RbFe2Te3 (C2221), Mn substituting for Fe, 1 in 8 by DFT (r2SCAN) → spin polarisation near the Fermi level 2.53 %, net spin moment of the cell 0.960 μB, largest spin moment on one atom 4.138 μB
trigonal BaIrO6Pt (P312) by DFT (PBEsol) → magnetic moment 0.3 μB/atom
monoclinic LaP2Sb (Cm), Sr substituting for La (Sr_La), 1 out of 9 by DFT (r2SCAN) → substitution energy 1.5 eV
(11-20)-oriented trigonal Ir2NiRu3 surface (P3m1), 8.1 Å thin film by hybrid DFT (HSE06) (remark: doubtful: it includes the strain energy of another functional's geometry) → surface energy 3.4 J/m2
(110)-oriented orthorhombic CdTe surface (Pnma), 7.9 Å thin film by SevenNet-0 (machine-learned potential) → surface energy 0.2 J/m2
TaMnRuGa (F-43m) by PET-OMat-S (machine-learned potential) → longitudinal speed of sound in a polycrystal 5.325 km/s, transverse speed of sound in a polycrystal 2.747 km/s, elastic Debye temperature 377.6 K
(100)-oriented triclinic ClCuI surface (P-1), 8.1 Å thin film by r2SCAN+D4+SOC → work function 6.3 eV
(010)-oriented orthorhombic HfNiSi3 surface (Cmmm), 10.1 Å thin film by DFT (LDA) (remark: doubtful: it includes the strain energy of another functional's geometry) → surface energy 2.1 J/m2
trigonal InSbSe3 (P3m1), 2D sheet, layer count 1 by r2SCAN+D3(BJ)-ATM → computed smallest direct gap 1.500 eV [experimental value: bulk InSbSe3 (Pnma): band gap = 0.92 eV (optical measurement)]
rhombohedral CoFe2Ni (R3m) by MACE-MPA-0 (machine-learned potential) (remark: without LO-TO splitting) → highest zone-center phonon 234 cm-1
tetragonal CuMnO2 (I4122) by DFT (r2SCAN) (remark: doubtful: the cell and its end members may not have kept one structure) → energy of mixing from CuO and MnO in the P42/mmc structure -77.67 meV/atom
CdTlN3O6 (R3), Se substituting for O (site 1 of 2), 8.33% Se by DFT (r2SCAN) → computed widest gap near the Fermi level 1.288 eV, computed gap between filled and empty levels 1.288 eV